At the DFT (LDA) level, YAlN2 (space group P3m1) (uniaxially strained by -3% along [1-100]) shows a volume of 14 Å³/atom.

According to DFT-r2SCAN, CsRbGeCl4 (space group I4mm) has a volume of 33 Å³/atom.

According to DFT-r2SCAN, wurtzite CdSe (space group P6_3mc) has a volume of 29 Å³/atom. When it is measured, the volume is 28.05 Å³/atom (diffraction).

According to r2SCAN+SOC, Ba2TlInBr5Cl (space group P1) has a volume of 42 Å³/atom.

At the PET-OMAD-S (machine-learned potential) level, Ti4C (space group I4_1/amd) shows a volume of 14 Å³/atom.

According to PET-MAD-S 1.6 (machine-learned potential), LiTaIrAl (space group F-43m) ((001) biaxial strain, ε = +3%) has a volume of 15 Å³/atom.

According to rigid-ion Morse (force field), ZnGeO3 (space group Amm2) has a volume of 14 Å³/atom.

At the DFT-HSE06 level, TaWN (space group P4/nmm) shows a volume of 12 Å³/atom.

At the PET-OMat-S (machine-learned potential) level, ordered Mg0.5Zn0.5S (space group R3m) shows a volume of 22 Å³/atom.

According to MS-PBEl, Ta2NbGa2 (space group P4/mbm) has a volume of 16 Å³/atom.

At the DFT-r2SCAN level, gamma-Ni2SiO4 ((111) biaxial strain, ε = +3%) shows a volume of 10 Å³/atom. When unstrained Ni2SiO4 (Fd-3m) is measured, the volume is 9.30 Å³/atom (296 K, diffraction).

At the DFT-PBEsol level, CaSbO2Cl (space group P2_1/m) ((001) biaxial strain, ε = +2%) shows a volume of 19 Å³/atom.

At the DFT-HSE06 level, AgZnSbO4 (space group I-4) shows a volume of 17 Å³/atom.

At the DFT (LDA) level, BaAuIn3 (space group I4mm) shows a volume of 26 Å³/atom.

According to DFT-r2SCAN, PtRh2Cu (space group Cmmm) has a volume of 14 Å³/atom.

At the HSEsol+SOC level, TiNbVW (space group F-43m) (under an applied pressure of 6 GPa) shows a volume of 15 Å³/atom.

At the DFT-PBEsol level, Rb5LiSOTe (space group P4mm) shows a volume of 38 Å³/atom.

At the DFT-r2SCAN level, ordered Mg0.25Hg0.25Zn0.25Cd0.25Te (space group Cm) shows a volume of 33 Å³/atom.

At the CAM-B3LYP level, Rb2Li2SSe (space group P4mm) shows a volume of 25 Å³/atom.

According to DFT-PBEsol, BeZn4SeTe4 (space group Imm2) has a volume of 25 Å³/atom.

According to B3LYP+SOC, high-temperature hexagonal BaAl2O4 (uniaxially strained by -1.5% along [1-100]) has a volume of 15 Å³/atom. When unstrained BaAl2O4 (P6322) is measured, the volume is 14.88 Å³/atom (diffraction).

According to DFT-PBEsol, CoAuSn4 (space group P4/mmm) has a volume of 22 Å³/atom.

According to DFT-PBEsol, NaFeO3 (space group R-3c) (remark: not the ground state) has a volume of 9 Å³/atom.

According to DFT-HSE06, GeSi5C5Sn (space group P3m1) ((0001) biaxial strain, ε = -0.8%) has a volume of 12 Å³/atom.